{"formula": "SnCd3SeTe3", "sg": "Amm2", "case": "+1.5% shear strain between [100] and [010]", "xc": "r²SCAN-L", "calculated band gap [eV]": 0.2}
{"formula": "Rb4Te3Se", "sg": "Pm, No. 6", "case": "+3% biaxial strain in the (001) plane", "xc": "GGA-PBEsol", "electron effective mass m* [m₀]": 0.55}
{"formula": "In2AlNAs2", "sg": "P-3m1", "xc": "GGA-PBEsol", "elastic constant C33 [GPa]": 144.9, "elastic constant C44 [GPa]": 48.20, "ν_VRH": 0.339, "aggregate compressional wave velocity V_P [km s⁻¹]": 4.612, "aggregate shear-wave velocity V_S [km s⁻¹]": 2.275, "elastic-constant Debye temperature T_D [K]": 291.9}
{"formula": "Ba4Zr3O10", "sg": "I4/mmm", "xc": "GGA-PBEsol", "calculated band gap [eV]": 3.1}
{"formula": "L21 TiCo2Al", "case": "+3% uniaxial strain along [001], other dimensions held", "xc": "WC", "electronic density of states near the Fermi level (within about 0.2 eV) [states/eV per atom]": 0.480, "average v_F [10⁵ m/s]": 2.886, "spin polarization near E_F [%]": 66.67, "largest local spin magnetic moment μ_spin [μB]": 0.593, "observed": "unstrained TiCo2Al (Fm-3m): ordered moment 0.35 μB (for Co)"}
{"formula": "CuTlS2", "sg": "P-4m2, No. 115", "xc": "r²SCAN", "polycrystalline shear modulus in the Voigt-Reuss-Hill approximation [GPa]": 22.50, "VRH-averaged elastic modulus E [GPa]": 60.41, "elastic constant C11 [GPa]": 104.8, "elastic constant C12 [GPa]": 34.29, "elastic constant C13 [GPa]": 54.35, "elastic constant C33 [GPa]": 80.35}
{"formula": "Fe5Al3", "sg": "Cmmm", "xc": "WC", "magnetic moment per atom [Bohr magnetons per atom]": 0.4}
{"formula": "CaRhF6", "sg": "R-3m, No. 166", "xc": "AM05", "remark": "doubtful: the smearing may have much effect on the result", "spin polarization near E_F [%]": -85.69, "largest local spin magnetic moment μ_spin [μB]": 0.569}
{"formula": "perfluoronaphthalene (C10F8)", "case": "at 0.5 GPa", "xc": "r²SCAN+D3(BJ)", "unit-cell edge length a [angstrom]": 8.723, "cell parameter along the b axis [angstrom]": 6.096, "length of lattice vector c [angstrom]": 8.550, "ρ [g/cc]": 2.177, "average nearest-neighbor distance [angstrom]": 1.339, "shortest C–neighbor distance in the first coordination shell [angstrom]": 1.324}
{"formula": "TiMnRhGe", "sg": "F-43m, No. 216", "xc": "GGA-PBEsol", "ν_VRH": 0.294, "aggregate compressional wave velocity V_P [km s⁻¹]": 6.446, "aggregate shear-wave velocity V_S [km s⁻¹]": 3.479, "elastic-constant Debye temperature T_D [K]": 492.9}
{"formula": "YNiAl4Sn2", "sg": "R-3m, No. 166", "xc": "GGA-PBEsol", "remark": "without LO-TO splitting", "maximum zone-center phonon frequency (no LO-TO splitting) [cm⁻¹]": 348}
{"formula": "FeSbO4", "sg": "I41md", "xc": "GGA-PBEsol", "cell volume per atom [Å^3/atom]": 11}
{"formula": "InB2N2As", "sg": "Fmm2, No. 42", "xc": "HSE", "calculated band gap [eV]": 0.5}
{"formula": "Cd5Hg3S8", "sg": "P3m1", "case": "P3m1 order with 25% unlike pairs", "xc": "TPSSh", "photon energy at which the absorption coefficient reaches 10 μm⁻¹ [eV]": 2.757, "589 nm reflectivity [%]": 19.40, "index of refraction at 589 nm": 2.523, "Im(ñ) at 589 nm": 0.332, "index of refraction at 193 nm": 2.253, "Im(ñ) at 193 nm": 1.108}
{"formula": "ZrPtSe2Te2", "sg": "P-3m1, No. 164", "xc": "rev-vdW-DF2", "cell volume per atom [Å^3/atom]": 26}
{"formula": "SrPtSn", "sg": "P213, No. 198", "xc": "MACE-MPA-0 (machine-learned potential)", "polycrystalline shear modulus in the Voigt-Reuss-Hill approximation [GPa]": 11.81, "VRH-averaged elastic modulus E [GPa]": 32.79, "elastic constant C11 [GPa]": 63.90, "elastic constant C12 [GPa]": 41.24, "elastic constant C44 [GPa]": 12.14, "ν_VRH": 0.388}
{"formula": "Ag12Al5Zn", "sg": "P-62m, No. 189", "xc": "MACE-MPA-0 (machine-learned potential)", "cell volume per atom [Å^3/atom]": 17}
{"formula": "Pb2SnS3", "sg": "Amm2, No. 38", "case": "-1% uniaxial strain along [001]", "xc": "rev-vdW-DF2", "strain-induced change in total energy [meV per atom]": 0.497, "uniaxial tensile stress (negative in compression) [GPa]": -0.565}
{"formula": "Fe3Ni", "sg": "Immm, No. 71", "case": "at 4 GPa", "xc": "SOGGA", "cell volume per atom [Å^3/atom]": 11}
{"formula": "Cd6PbS3Te4", "sg": "R3m", "xc": "TASK", "calculated band gap [eV]": 0.8}
{"formula": "CsAgZnSe2", "sg": "Cmme, No. 67", "xc": "r²SCAN+D4", "calculated band gap [eV]": 2.3}
{"formula": "Sr2Ca3Ni2", "sg": "C2/m, No. 12", "xc": "PET-OMat-S (machine-learned potential)", "cell volume per atom [Å^3/atom]": 31}
{"formula": "BaFeRhO6", "sg": "P312, No. 149", "case": "at 4.5 GPa", "xc": "MACE-MPA-0 (machine-learned potential)", "cell volume per atom [Å^3/atom]": 14}
{"formula": "C7H5NS5", "sg": "P-1, No. 2", "xc": "HSE06+D3(BJ)", "remark": "doubtful: it includes the strain energy of another functional's geometry", "ΔH_f [eV atom⁻¹]": 0.1}
{"formula": "MnAu8Cu2", "sg": "C2/m, No. 12", "case": "-1.5% biaxial strain in the (100) plane", "xc": "PET-OMat-S (machine-learned potential)", "cell volume per atom [Å^3/atom]": 17}
{"formula": "Cu2Se3", "sg": "Immm", "xc": "r²SCAN", "ρ [g/cc]": 6.160, "average nearest-neighbor distance [angstrom]": 2.386, "unit-cell edge length a [angstrom]": 2.959, "cell parameter along the b axis [angstrom]": 7.376, "length of lattice vector c [angstrom]": 8.992, "⟨d_NN⟩ (Cu site, 6-fold coordination) [angstrom]": 2.598}
{"formula": "CsRbPdC2", "sg": "P3m1, No. 156", "xc": "HISS+SOC", "electron effective mass m* [m₀]": 0.61}
{"formula": "Hf4ZrS9Te", "sg": "P3m1, No. 156", "xc": "rev-vdW-DF2", "electronic density of states near the Fermi level (within about 0.4 eV) [states/eV per atom]": 0.187}
{"formula": "Pb3Cd3S2Te4", "sg": "P4mm, No. 99", "xc": "WC", "remark": "doubtful: it includes the strain energy of another functional's geometry", "ΔH_f [eV atom⁻¹]": -0.3}
{"formula": "Pt8Al", "sg": "I4/mmm, No. 139", "case": "-3% uniaxial strain along [001]", "xc": "GGA-PBEsol", "electronic density of states near the Fermi level (within about 0.2 eV) [states/eV per atom]": 0.917, "strain-induced change in total energy [meV per atom]": 5.955, "uniaxial tensile stress (negative in compression) [GPa]": -4.086}
{"formula": "Pb3HgS2Se2", "sg": "R3m, No. 160", "xc": "r²SCAN+rVV10", "remark": "doubtful: it includes the strain energy of another functional's geometry", "ΔH_f [eV atom⁻¹]": -0.4}
{"formula": "Pb3SnCd2Se6", "sg": "P-3m1, No. 164", "xc": "MACE-MPA-0 (machine-learned potential)", "polycrystalline shear modulus in the Voigt-Reuss-Hill approximation [GPa]": 16.38, "VRH-averaged elastic modulus E [GPa]": 44.15, "elastic constant C11 [GPa]": 68.00, "elastic constant C12 [GPa]": 39.93, "elastic constant C13 [GPa]": 37.90, "elastic constant C33 [GPa]": 68.94}